First-principles data

compound & symmetry & case & method & remark & result & expt. \\
\hline
Li5La5Si4N12 & P-4b2 & Si vacancy & HSE06 & - & E(2+/+) - E$_{VBM}$ 1.65 eV; E$_{CBM}$ - E(2+/+) 1.89 eV; E(2-/4-) - E$_{VBM}$ 2.28 eV; E$_{CBM}$ - E(2-/4-) 1.25 eV & - \\
trigonal basic mercuric sulfate & No. 152 & - & r2SCAN+rVV10 & - & electron affinity (EA) of a single layer 5.21 eV; out-of-plane distance between a layer's outermost nuclei 1.85 Å; layer-to-layer distance in the crystal 3.34 Å; closest atomic contact between neighboring layers 2.60 Å & - \\
trigonal ordered Mg$_{0.5}$Hg$_{0.5}$Se & No. 156 & vacant selenium site, Wyckoff site 1a, x = 0, y = 0, z = 0.63 & DD-RSH-CAM & - & E(2+/0) - E$_{VBM}$ 1.19 eV; E$_{CBM}$ - E(2+/0) 0.43 eV & - \\
Be2SnSiAs4 & I-4 & As vacancy & r2SCAN with HSE06 band edges & - & E(+/0) - E$_{VBM}$ 0.38 eV; donor ionization energy (+/0) 0.94 eV; acceptor ionization energy (0/-) 0.98 eV; E$_{CBM}$ - E(0/-) 0.33 eV & - \\
orthorhombic CdCu$_{2}$S$_{4}$Si & No. 31 & vacant copper site & r2SCAN with HSE06 band edges & - & acceptor ionization energy (0/-) 0.13 eV; E$_{CBM}$ - E(0/-) 2.20 eV & - \\
3C-SiC & F-43m & interstitial Co & HSE06 & - & E$_{ZPL}$ (hole capture, initial charge 0) 1.53 eV; reorganization energy for hole capture by the q = 0 defect 0.42 eV; mean energy of the phonons coupled to hole capture by a centre of charge 0 83 meV; lower bound to the Huang-Rhys S factor for hole capture at a centre in charge state 0 5.0; classical barrier height E$_{b}$ for nonradiative h⁺ capture at q = 0 0.75 eV; emission maximum assuming radiative hole capture by a center of charge 0 1.12 eV & - \\
La2SiO4Se & Pbcm & (100) surface, ending in Se over La, from the bulk band edges & HSE06 & - & E$_{vac}$ − E$_{VBM}$ 5.99 eV & - \\
tetragonal cobalt distannide & No. 140 & (101) surface plane, outermost layer Sn, subsurface Co & r2SCAN & - & sphere-integrated magnetic moment of the topmost cobalt atoms 1.24 Bohr magnetons & - \\
tetragonal barium calcium tungstate & No. 87 & vanadium substituting for tungsten & HSE06 & further charges may be stable & E(+/-) - E$_{VBM}$ 1.58 eV; E$_{CBM}$ - E(+/-) 2.75 eV; E(-/2-) - E$_{VBM}$ 3.16 eV; E$_{CBM}$ - E(-/2-) 1.16 eV & - \\
orthorhombic BeO$_{4}$Zn$_{3}$ & No. 31 & nitrogen substituting for oxygen, crystallographic site 4b, atomic coordinates (0.22, 0.68, 0.6) & r2SCAN with HSE06 band edges & - & PL FWHM (300 K, hole capture, initial charge -1) 0.49 eV & - \\
patronite vanadium tetrasulfide & - & - & r2SCAN+rVV10 & - & volume per atom 21.0 Å³ per atom & volume = 20.99 Å³/atom (diffraction) \\
orthorhombic B$_{5}$Bi$_{3}$O$_{12}$ & No. 62 & cerium substituting for bismuth, 8d site (0.01, 0.51, 0.6) & HSE06 & - & E(+/0) - E$_{VBM}$ 1.53 eV; donor ionization energy (+/0) 3.16 eV; acceptor ionization energy (0/-) 4.33 eV; E$_{CBM}$ - E(0/-) 0.37 eV & - \\